DFT results

| Crystal | Space group | Theory | Remark | Mean atomic volume [Å^3/atom] | experimental value |
|---|---|---|---|---|---|
| pyrite-type NiSe2 | Pa-3 | OFR2 | - | 16.8 | volume = 17.67 Å³/atom (diffraction) |
| Cs2 Hg3 S4 | #72 | rVV10 | - | 30.1 | volume = 29.19 Å³/atom (293 K, diffraction) |
| Sc3CrO6 | R-3 | PBE0 | - | 11.3 | - |
| Au1 Se1 | #12 | RPBE | it relaxed far from the starting structure | 41.4 | volume = 23.02 Å³/atom (diffraction) |
| S4 Tl3 V1 | #217 | DFT-PBEsol | - | 25.8 | volume = 26.41 Å³/atom (diffraction) |
| millerite (NiS) | #160 | rev-vdW-DF2 | - | 13.7 | volume = 14.02 Å³/atom (diffraction) |
| Be2 O4 Si1 | #148 | r2SCAN+D3 | - | 8.7 | volume = 8.82 Å³/atom (diffraction) |
| Ba1 F4 Zn1 | #36 | BLYP | - | 16.2 | volume = 14.79 Å³/atom (50 K, diffraction) |
| Na2 O11 Ta4 | #167 | r2SCAN+rVV10 | - | 11.9 | volume = 11.99 Å³/atom (diffraction) |
| Heusler Ni2MnIn | - | DFT-HSE06 | - | 14.3 | volume = 14.01 Å³/atom (diffraction) |
| chalcopyrite AgAlSe2 | I-42d | SCAN | - | 24.4 | volume = 23.83 Å³/atom (diffraction) |
| K3NaSn3Se8 | P4/nbm | r2SCANh | - | 31.1 | - |
| chalcopyrite MgSiP2 | #122 | OFR2 | - | 20.6 | volume = 20.65 Å³/atom (diffraction) |
| In3 Ru1 | #136 | HSEsol | - | 21.7 | - |
| hexagonal TaSi2 | - | DFT-r2SCAN | - | 14.4 | volume = 14.47 Å³/atom (diffraction) |
| rock-salt BaO | Fm-3m | DFT-HSE06 | - | 21.2 | - |
| orthorhombic LuFeO3 | - | DFT-PBE | - | 11.1 | volume = 10.94 Å³/atom (diffraction) |
| Al1 B1 O4 Pb1 | #62 | DFT-r2SCAN | - | 11.6 | volume = 11.33 Å³/atom (diffraction) |
| GdRu2 | P63/mmc | AM05 | - | 17.3 | - |
| full-Heusler Ru2TiGe | - | HSEsol | - | 13.3 | - |
| L21 Ni2TaAl | - | PET-OMATPES (a learned potential that was trained on r2SCAN), at its own relaxed structure and not DFT's | - | 13.1 | - |
| Ba4 Cl2 Ge3 S9 | #173 | HSE06+D3 | - | 26.9 | volume = 27.96 Å³/atom (293 K, diffraction) |
| half-Heusler ZrCoSb | - | revPBE+D3 | - | 18.0 | - |
| Nb2 O15 Pb2 Se4 | #15 | B3LYP | - | 16.6 | volume = 15.45 Å³/atom (293 K, diffraction) |
| rock-salt ScN | - | DFT-PBE | - | 11.5 | volume = 11.46 Å³/atom (diffraction) |
| monoclinic NiP2 | #15 | DFT-PBE | - | 14.9 | volume = 14.59 Å³/atom (diffraction) |
| Br2 Mg1 | #164 | DFT-r2SCAN | - | 28.0 | - |
| C2 Lu1 Ni1 | #38 | RPBE | - | 11.9 | - |
| filled skutterudite LaFe4Sb12 | - | r2SCANh | - | 23.1 | - |
| Ba3 Ho2 P4 S16 | #60 | r2SCAN+D4 | - | 24.7 | volume = 24.58 Å³/atom (293 K, diffraction) |
| pyrite-type OsTe2 | - | DFT-PBE | - | 22.6 | volume = 21.81 Å³/atom (diffraction) |
| Ba2 O8 V2 Zn1 | #14 | DFT-HSE06 | - | 15.4 | volume = 15.12 Å³/atom (diffraction) |